Mo7SF48 in No. 229 by HSE06+D3 => average volume per atom 18 A^3/atom
Zn3BeSe4 in P-43m by r²SCAN => average volume per atom 21 A^3/atom
BiSbTe2S in No. 160 by HSE06+D3 => average volume per atom 29 A^3/atom
Bi2Ag3Cs3 in No. 166 by r²SCAN => average volume per atom 39 A^3/atom
VInCl3 in No. 185 by r2SCAN+rVV10 => average volume per atom 24 A^3/atom
BaAlO4B in No. 14 by r²SCAN => average volume per atom 13 A^3/atom
NaCl-type yttrium antimonide by r²SCAN => average volume per atom 30 A^3/atom; vs lab value: volume 29.28 Å³/atom (diffraction)
Zr2ScTe4 in No. 12 by r2SCAN+rVV10 => average volume per atom 27 A^3/atom
Mn6ZrGe6 in No. 191 by r²SCAN => average volume per atom 14 A^3/atom; vs lab value: volume 14.27 Å³/atom (diffraction)
Ba2NbO4 in I4/mmm by r²SCAN => average volume per atom 16 A^3/atom
distrontium iridium tetroxide in No. 139 by r²SCAN => average volume per atom 14 A^3/atom; vs lab value: Sr2IrO4 (I41/acd): volume 13.89 Å³/atom (diffraction)
Rh7Cr3 in No. 12 by r²SCAN => average volume per atom 14 A^3/atom